Calculated properties

CoHf6N4 (space group Cmcm) by r2SCAN → density 13.42 g/cm3, energy relative to competing phases 1 meV atom⁻¹, atomisation energy per atom 7.15 eV per atom, density of states at the Fermi level 0.32 per eV per atom
In3Al8SbP12 (space group P1) by HSE06 with spin-orbit coupling → computed band gap 0.7 eV
NaOCN (space group R3m) by r2SCAN+rVV10 → formation energy per atom -1.1 eV per atom [lab value: formation enthalpy -405 kJ/mol (298.15 K, critically evaluated thermochemical data)]
Ta5P6 (space group P6_3/mcm), (11-23) surface plane by r2SCAN → surface energy σ 1.1 J/m²
Ag2ZnSiTeS3 (space group Cm) by r2SCAN+rVV10 → net spin moment 0.0 μB per atom
Mg2Cu3Si (space group P63/mmc) by r2SCAN → shear elastic modulus 73 GPa, elastic modulus (E) 180 GPa
Cu2HgSnTe3S (space group Cm) by HSE06 → computed direct gap E_g^dir 0.43 eV, computed E_g (with SOC) 0.23 eV
inverse spinel Mg2TiO4 (space group Imma) by r2SCAN, harmonic → lowest zone-center optical phonon frequency from r2SCAN (imaginary modes shown as negative) -37 1/cm, ω_max(Γ) (r2SCAN, no LO-TO splitting) 702 1/cm, lowest r2SCAN vibrational frequency among modes that double the unit cell (negative for an imaginary mode) -28 1/cm, softest unstable phonon frequency calculated with the r2SCAN functional (negative, or 0 if there is none) -37 1/cm, upper limit of the r2SCAN phonon spectrum 802 1/cm [lab value: Mg2TiO4 (alloy, Fd-3m): highest zone-centre phonon 728 cm⁻¹ (Raman spectroscopy)]
SrSi2O5 (space group P-1), face: (2 1 1) by r2SCAN+rVV10 (remark: with most of the surface rearranged) → mean specific surface energy of the Wulff polyhedron 1.09 J/m², Wulff area ratio A_{hkl}/A_total for the dominant form 22 %, ECS flatness 1.04, elongation of the equilibrium crystal shape 1.15, sphericity Ψ of the equilibrium particle shape 0.90, formation energy ΔE_f for a 5 nm crystallite -3.055 eV per atom
BiSbO4 (space group Pnna) by r2SCAN+rVV10 → density 8.22 g/cm3, energy relative to competing phases 7 meV atom⁻¹, atomisation energy per atom 4.37 eV per atom
Ti8O13 (space group R-3) by r2SCAN → clamped-ion permittivity ε_∞ computed with the r2SCAN functional 23.71
Sr(VO)2(PO4)2 (space group Fdd2) by HSE06 (remark: the magnetic order is undecided) → net spin moment 0.1 μB per atom